Crystal & Symmetry & System & lab value & Functional & Remark & Result \\
\hline
hexagonal In$_{2}$SbCl & P-6m2 & two-dimensional structure, 3-layer-thick film & - & HSE06 & doubtful & work function 3.87 eV \\
chalcopyrite AgGaSe2 & I-42d & (110) surface, 6.3 Å film & - & SevenNet-0 (machine-learned potential) & - & γ$_{surf}$ 0.25 J m-2 \\
rhombohedral ordered GaP$_{0.5}$Sb$_{0.5}$ & R3m & neutral gallium on the antimony site (Ga$_{\mathrm{Sb}}$) (site 1 of 2), cell size N$_{atoms}$ = 32 & - & GGA-PBE & - & average outward movement of the atoms coordinating the defect site -0.145 Å; displacement d$_{max}$ of the most displaced host atom 0.156 Å \\
WMoS2Se2 & Pm & - & WMoS2Se2 (alloy, P63/mmc): optical gap 1.74 eV (nanostructure, UV-Vis absorbance) & HSE03 & - & theoretical widest DOS gap near the Fermi level E$_{F}$ 1.062 eV; theoretical HOMO-LUMO energy gap ΔE$_{HL}$ 1.062 eV \\